Calculated properties

- Na5HF4 (C2/m): GGA-PBEsol volume 12.6 Å³/atom
- SrNiCu2Ga4 (R-3m): SevenNet-0 (machine-learned potential) volume 17.2 Å³/atom
- Ti3Ta2NbGeSi2 (Amm2): vdW-DF2 volume 16.9 Å³/atom
- SrO2 (Immm): SevenNet-0 (machine-learned potential) volume 15.5 Å³/atom [expt.: SrO2 (I4/mmm): volume 13.76 Å³/atom (diffraction)]
- HfZrTi2Ni4Si4 (Cm): r2SCAN meta-GGA volume 14.6 Å³/atom
- ordered LaSi0.5Ge0.5 (P2_1/m): HSE06 hybrid DFT volume 26.3 Å³/atom
- Ca8Pd6CuAg (Fmm2): GGA-PBEsol volume 23.0 Å³/atom
- Sc6Sn2O (Fm-3m): r2SCAN meta-GGA volume 19.9 Å³/atom
- Mg3LaY2Ir3 (Amm2): GGA-PBEsol volume 20.6 Å³/atom
- Fe3Si4 (C2/m): GGA-PBEsol volume 12.4 Å³/atom
- Zr2ZnIn (Fmmm): GGA-PBEsol volume 19.6 Å³/atom
- IrRh2Co3Ni2 (C2/m): r2SCAN meta-GGA volume 12.3 Å³/atom
- Cu2ZnGa2Se3S2 (Cm): GGA-PBEsol volume 20.3 Å³/atom
- IrNiSi (F-43m): r2SCAN meta-GGA volume 13.4 Å³/atom
- FeCuO3 (R-3): r2SCAN meta-GGA (remark: not the ground state) volume 9.3 Å³/atom
- BaSr2CaSb2O (I4mm): DFT-LDA volume 29.3 Å³/atom